MACE-MPA-0 (machine-learned potential) gives NaAgO2 in Pmmm a lowest optical phonon frequency at Γ (imaginary shown as negative) of 54.82 cm-1. EAM (force field) predicts that AlCo2Cu5 in C2/m has a lowest optical phonon frequency at Γ (imaginary shown as negative) of 99.31 cm-1. DFT (PBEsol) gives CaLiGa3 in I-4m2 a lowest optical phonon frequency at Γ (imaginary shown as negative) of 91.55 cm-1. SevenNet-l3i5 (machine-learned potential) predicts that SrSiF in R-3m has a lowest optical phonon frequency at Γ (imaginary shown as negative) of 81.88 cm-1. PET-OMAD-S (machine-learned potential) predicts that Al3N7Y4 in R3m has a lowest optical phonon frequency at Γ (imaginary shown as negative) of 66.48 cm-1. HSE06 hybrid DFT predicts that CaNi4In2Sn in R-3m has a lowest optical phonon frequency at Γ (imaginary shown as negative) of 68.55 cm-1. SevenNet-0 (machine-learned potential) predicts that BrH3Yb2 in P-3m1 has a lowest optical phonon frequency at Γ (imaginary shown as negative) of 68.47 cm-1. MACE-MPA-0 (machine-learned potential) predicts that MnV7 in I4/mmm has a lowest optical phonon frequency at Γ (imaginary shown as negative) of 162.5 cm-1. PET-OMat-S (machine-learned potential) gives Al2CuYZn in I4mm a lowest optical phonon frequency at Γ (imaginary shown as negative) of 112.8 cm-1. PET-OMat-S (machine-learned potential) predicts that Mn8V in I4/mmm has a lowest optical phonon frequency at Γ (imaginary shown as negative) of -57.18 cm-1. MACE-MPA-0 (machine-learned potential) gives Co6Fe5In in Immm a lowest optical phonon frequency at Γ (imaginary shown as negative) of 102.8 cm-1. r²SCAN+D3(BJ) predicts that C8H7NO2 in P21 has a lowest optical phonon frequency at Γ (imaginary shown as negative) of 39.97 cm-1. vdW-DF2 predicts that BrHHfSe in R3m has a lowest optical phonon frequency at Γ (imaginary shown as negative) of 100.8 cm-1. PET-OMat-S (machine-learned potential) predicts that Cu2V in Immm has a lowest optical phonon frequency at Γ (imaginary shown as negative) of 140.9 cm-1. SevenNet-l3i5 (machine-learned potential) gives Nb5In2Sn in I4/mmm a lowest optical phonon frequency at Γ (imaginary shown as negative) of 78.72 cm-1. DFT (PBEsol) predicts that Ni3Ti in Fm-3m has a lowest optical phonon frequency at Γ (imaginary shown as negative) of 160.5 cm-1, a reflectance at 589 nm of 54.24 % and a n(193 nm) of 0.697. PET-OMat-S (machine-learned potential) gives Nb3Ni5Ti2 in P4/mmm a lowest optical phonon frequency at Γ (imaginary shown as negative) of 57.34 cm-1. PET-OMAD-S+D3(BJ) (machine-learned potential) predicts that InSe3Y in R3m has a lowest optical phonon frequency at Γ (imaginary shown as negative) of 34.33 cm-1. DFT (PBEsol) gives AsGa2In2Sb3 in R-3m a lowest optical phonon frequency at Γ (imaginary shown as negative) of 38.33 cm-1. WC gives AlInNa2Te4 in I-4 a lowest optical phonon frequency at Γ (imaginary shown as negative) of 35.47 cm-1. PET-OMat-S (machine-learned potential) predicts that Hg5S2Te4Zn in P3m1 has a lowest optical phonon frequency at Γ (imaginary shown as negative) of 14.81 cm-1. PET-OMat-S (machine-learned potential) gives Co7Mn in Im-3m a lowest optical phonon frequency at Γ (imaginary shown as negative) of -72.48 cm-1. PET-MAD-S 1.6+D3(BJ) (machine-learned potential) predicts that AsAu2Rb in Cmcm has a lowest optical phonon frequency at Γ (imaginary shown as negative) of 14.89 cm-1. rVV10 predicts that C10H14FeN4O12 in P-1 (pressurized to 8 GPa) has a lowest optical phonon frequency at Γ (imaginary shown as negative) of 75.04 cm-1. MACE-MPA-0 (machine-learned potential) gives MgInGaSiO6 in R3 a lowest optical phonon frequency at Γ (imaginary shown as negative) of 159.3 cm-1. r²SCAN+D3(BJ)-ATM predicts that vacancy-ordered double perovskite rubidium hexachloroplatinate in Fm-3m has a lowest optical phonon frequency at Γ (imaginary shown as negative) of 55.23 cm-1, a mean electronic dielectric constant ε∞ of 3.204, a directionally averaged long-wavelength refractive index of 1.790 and a birefringence n∥ − n⊥ relative to the optic axis of 0.000. Experimentally, it has a refractive index of 1.817 (powder, at 589 nm, grain immersion in white light). PET-OMat-S (machine-learned potential) gives AgAs3Ca2Ni4 in P-4m2 a lowest optical phonon frequency at Γ (imaginary shown as negative) of 54.35 cm-1. GFN1-xTB (tight binding) gives As2In4NP in P-4m2 a lowest optical phonon frequency at Γ (imaginary shown as negative) of 15.99 cm-1. PET-MAD-S 1.6 (machine-learned potential) gives CdPb3Se2Te2 in R3m a lowest optical phonon frequency at Γ (imaginary shown as negative) of 34.37 cm-1. SevenNet-0 (machine-learned potential) gives Ag2In5 in C2/m (remark: doubtful: it relaxed to a cell whose proportions differ from the given one's by over 8%) a lowest optical phonon frequency at Γ (imaginary shown as negative) of 11.00 cm-1. MACE-MPA-0 (machine-learned potential) predicts that Cd4HgS3Te2 in Cm has a lowest optical phonon frequency at Γ (imaginary shown as negative) of 27.76 cm-1. DFT (PBEsol) predicts that AgNaIn2S4 in I-42m has a lowest optical phonon frequency at Γ (imaginary shown as negative) of 44.04 cm-1.